Computed values

compound  space group  system  method  theoretical band gap [eV]  observed
ordered Mg0.2Cd0.8S  I-4m2  -  HSE06  2.45  -
zirconium molybdenum carbide (Zr2Mo2C3)  R-3m  -  vdW-DF-cx  0.00  -
cubic CaSiO3 perovskite  Pm-3m  +2% uniaxial strain along [001]  LDA  4.14  -
Ga2SbBi  I-42d  with the lattice vectors of In2SbBi  PBEsol  0.00  -
Ca2Ge  Fm-3m  -  HSE06  1.03  -
cadmium tin telluride (CdSnTe2)  R-3m  -  BEEF-vdW  0.00  -
Zn6SSe4Te  P3m1  -  r2SCAN0  2.37  -
KTiF2Cl2  P4/mmm  -  r2SCAN-L  0.00  -
Mo2SSe2Te  P3m1  with the lattice vectors of Sn2SSe2Te  r2SCAN  0.00  -
sodium lutetium oxide (NaLuO2)  I41/amd  -  LAK  4.66  -
Mg3N2  P63/mmc  -  LC-ωPBE  7.84  Mg3N2 (Ia-3): band gap 2.8 eV
Sr-Zn-In-Ga compound SrZnInGa2  C2  -  PBEsol  0.00  -
tetragonal PtS  -  -  r2SCAN  0.79  optical gap 0.8 eV (tetragonal, B17, polycrystal)
Ti-Pd compound Ti3Pd5  P4/mmm  (001)-plane biaxial strain: +3%, cell clamped out of plane  r2SCAN  0.00  -
CdAsP  I212121  -  PBEsol+SOC  0.41  -
indium gallium phosphide (In2GaP3)  P3m1  (0001) in-plane biaxial strain of -0.75%  DD-RSH-CAM  1.32  -
BaSrMg4Au2Ag2  Amm2  -  HSE06  0.00  -
Zr-Ag-Au-Zn compound Zr4Ag3AuZn4  Imm2  -  PBEsol  0.00  -
MoCo2B2  I4/mmm  -  HSE06  0.00  -
indium tin antimonide (InSnSb)  P63mc  +2.4% uniaxial strain parallel to [0001]  PBEsol  0.00  -
zirconium nickel silicide (ZrNi2Si2)  Fmmm  -  HSE06  0.00  -
CsRb2KAu2Bi2  Pm  -  HSE06  1.20  -
lithium thallium aluminum fluoride (LiTl2AlF6)  Fm-3m  -  HSE06  5.60  -
Rh-Pd-Cu-Al compound RhPdCuAl  F-43m  3 GPa  SOGGA  0.00  -